At the r2SCAN+U+rVV10 level, K4W3Mo3O20 (P21) shows a mean atomic volume of 15 Å³ per atom.

At the r2SCAN+rVV10 level, Cd₂Al₆Te₁₁ (C2) shows a mean atomic volume of 32 Å³ per atom.

According to r2SCAN, Ir3PtP2 (I41md) has a mean atomic volume of 14 Å³ per atom.

At the r2SCAN level, Ca₂BN₂H (P4/nmm) shows a mean atomic volume of 13 Å³ per atom. Experiment gives Ca2BN2H (Pnma) a volume of 14.04 Å³/atom (diffraction).

According to r2SCAN+rVV10, Ba₂CBi (C2) has a mean atomic volume of 34 Å³ per atom.

At the r2SCAN+D4 level, La₃GeTe₂ (P3̄m1) shows a mean atomic volume of 33 Å³ per atom.

According to r2SCAN, Na₂NdPd₂ (P4/mbm) has a mean atomic volume of 24 Å³ per atom.

According to r2SCAN, BaFeO₄ (barium ferrate) (Pnma) has a mean atomic volume of 15 Å³ per atom. When it is measured, the volume is 15.08 Å³/atom (diffraction).